compound & space group & case & method & remark & result & observed \\
\hline
HfSi3O8 & Fmm2 & - & DFT (r2SCAN) & - & cell volume per atom 20.2 A^3/atom & - \\
Pb2Si4C3Ge3 & P3m1 & - & r2SCAN+rVV10 & - & density of electronic states g(E) within roughly 0.4 eV on either side of the Fermi level 0.187 states/eV per atom & - \\
GeS & - & sheet & HSE06@PBE & - & calculated bandgap energy 1.96 eV & - \\
TaWC2 & Pmm2 & - & PET-OMAD-S (machine-learned potential) & - & cell volume per atom 10.8 A^3/atom & - \\
TiPtSi & Pnma & -4.5% biaxial strain in (001), no Poisson relaxation & PET-MAD-S 1.6 (machine-learned potential) & without LO-TO splitting & maximum zone-center phonon frequency (no LO-TO splitting) 500 cm⁻¹ & - \\
ordered W0.75Mo0.25O3 & I4mm & -0.75% (100) biaxial strain & DFT-PBE & doubtful: the gap is so narrow that the bands may be inverted & directional harmonic mean hole mass ⟨1/mh*⟩⁻¹ 1.640 mₑ & - \\
InGaSeTe & P-6m2 & - & PBE+D3(BJ) & - & heat of formation -0.39 eV atom⁻¹ & - \\
B1 HfN & - & - & DFT-PBEsol & - & cell volume per atom 11.4 A^3/atom & volume 11.53 Å³/atom (diffraction) \\
SiC & P63mc & +0.8% biaxial strain in the (0001) plane & DFT-PBE & - & electron effective mass 0.41 mₑ & unstrained SiC (6H, P63mc): electron mass 0.61 m_e \\
MnCo3 & P4/mmm & +1% (001) biaxial strain & MEAM (force field) & - & elastic strain energy 0.655 meV atom⁻¹; mean in-plane stress (negative in compression) 0.992 GPa & - \\
Li2MgSn & P63/mmc & - & PET-MAD-S 1.6 (machine-learned potential) & - & heat of formation -0.37 eV atom⁻¹ & - \\
Hf2ZrMoN4 & P3m1 & -1% biaxial strain in the (0001) plane & r2SCAN+rVV10 & - & density of electronic states g(E) within roughly 0.2 eV on either side of the Fermi level 0.377 states/eV per atom & - \\
Li2BiNbO6 & Fm-3m & lattice parameters set to Li2TaNbO6 values & DFT (r2SCAN) & doubtful & directional harmonic mean hole mass ⟨1/mh*⟩⁻¹ 1.482 mₑ & - \\
BaAu5 & P6/mmm & - & r2SCAN+D3(BJ) & - & heat of formation -0.47 eV atom⁻¹ & - \\
ordered Hf0.5Zr0.25Ti0.25O2 & P-42m & - & DFT-PBEsol & without LO-TO splitting & maximum zone-center phonon frequency (no LO-TO splitting) 729 cm⁻¹ & - \\
TiSiC2 & P63mc & - & DFT-PBE & - & directional harmonic mean hole mass ⟨1/mh*⟩⁻¹ 0.600 mₑ; Voigt–Reuss–Hill shear modulus 77.89 GPa; VRH Young's modulus 203.9 GPa; elastic stiffness coefficient c11 331.6 GPa; elastic stiffness coefficient c12 111.0 GPa & - \\